Calculated properties

monoclinic LaY2LuO6 (Pm), strontium on the yttrium site (SrY) (7-fold site), 1 in every 6 substituted | PBEsol | total spin magnetic moment of the cell 1 μ_B | maximum site-projected spin moment 0.370 μ_B
monoclinic InScO3 (C2/m), (1 0 0) facet, 11.5 Å thin film | PBEsol | surface energy σ 0.99 J/m2
rhombohedral BiMn2SbO6 (R3), chromium on the manganese site (CrMn) (site 1 of 2), 1 in every 6 substituted | PBE | substitution energy -0.54 eV
alpha-molybdenum diboride, neutral molybdenum monovacancy (VMo), 24-atom host supercell | WC | density of states within about 0.4 eV of the Fermi energy 0.459 states/eV per atom
CrNbS4, two-dimensional structure | PBEsol | work function Φ 5.58 eV
1T-HfSe2 (P-3m1) | PBE | computed band gap Eg 0.27 eV; vs expt.: band gap 1.13 eV (n-type)
trigonal Ge3SSeTe (P3m1) | PBEsol | length of lattice vector a 3.948 Å | cell length c 9.964 Å
orthorhombic Pt2Ge3 (Pnma), (1 0 0) facet, 8.2 Å thin film | optB88-vdW (remark: doubtful: it includes the strain energy of another functional's geometry) | surface energy σ 1.62 J/m2
ZrSn3Se3S5 (P1) | LDA | volume 22.7 Å^3/atom
orthorhombic boron nitride (Fmm2), two-dimensional structure, thickness of 3 layers | LDA (VWN) | computed direct band gap 4.022 eV; vs expt.: BN (hexagonal (h-BN), P63/mmc): smallest direct gap 6.45 eV (film, doped, 300 K, photocurrent excitation spectroscopy)
tetragonal bismuth oxytelluride (I4/mmm) | PBE | volume 20.8 Å^3/atom
monoclinic GaAl5N6 (Cm), carbon on the nitrogen site (CN) (site 6 of 6), doped with 8.33% carbon | PBE+D3(BJ) | total spin magnetic moment of the cell 0.929 μ_B | maximum site-projected spin moment 0.172 μ_B
iridarsenite (iridium diarsenide), (0 0 1) facet, 11.4 Å thin film | SevenNet-0 (machine-learned potential) | surface energy σ 0.88 J/m2
Ag6AsPO8 (P23) | PBEsol | mixing enthalpy with respect to P-43n Ag3PO4 and P-43n Ag3AsO4 3.019 meV/atom
InGaTe2 (P63mc), sheet, 2 layers | PBE+D4 (remark: doubtful) | electron affinity χ 4.07 eV
monoclinic CsK3Ag2SbBi (Pm) | r²SCAN+rVV10 (remark: doubtful) | hole effective mass (harmonic mean over directions) 2.196 mₑ